First-principles data

Calculations on calcite-type strontium carbonate with DFT (r2SCAN) yield a volume of 14 Å³/atom. Experiment gives SrCO3 (Pnma) a volume of 12.76 Å³/atom (diffraction).
With r2SCAN+rVV10, we obtain for LiCuCdSiSe₂S₂ (Pc) a magnetic moment of 0.0 μB/atom.
Calculations on a (100) slab of Hf₄Ir₂Pd₂Sn₂SbAs (C2) with DFT (r2SCAN) (remark: may be polar) yield a surface energy of 1.9 J/m2.
Calculations on the (100) surface of TaMo4Ga (Cmmm) with DFT (r2SCAN) yield a work function of 4.6 eV.
With DFT (r2SCAN), we obtain for ordered Sn₀.₁Si₀.₉ (C2/m) a density of 2.89 g/cm³, an energy above competing phases of 54 meV/atom and a cohesive energy of 4.47 eV/atom.
Calculations on a (0001) slab of ZrGa₂Al (P3̄m1) with DFT (r2SCAN) yield a work function of 4.4 eV.
With DFT (r2SCAN), we obtain for pyroxene-type BiGaO₃ a shear modulus of 44 GPa and a Young's modulus of 114 GPa.
Calculations on MgIn₁₀Se₁₀S₆ (R3m) with DFT (r2SCAN) yield an electronic permittivity by r2SCAN of 7.54.
With hybrid DFT (HSE06), we obtain for RhAs2 (P21/c) a calculated band gap of 0.7 eV. Measurements on it find an optical gap of 1.15 eV (powder, 298 K, diffuse reflectance).
With PBEsol, with faces that a learned potential relaxed and DFT didn't, we obtain for iron monoboride (Pnma) a formation energy of a 5 nm particle, from slabs that a learned potential relaxed and DFT didn't of -0.266 eV per atom.
Calculations on Er3Ru2GaGe2 (Cmc21) with DFT (r2SCAN) yield a density of 9.77 g/cm³ and a states at Fermi level of 0.53 per eV per atom.
Calculations on a (103) slab of Ti₂Mo₂N₅ (C2/m) with DFT (r2SCAN) yield a work function of 3.9 eV.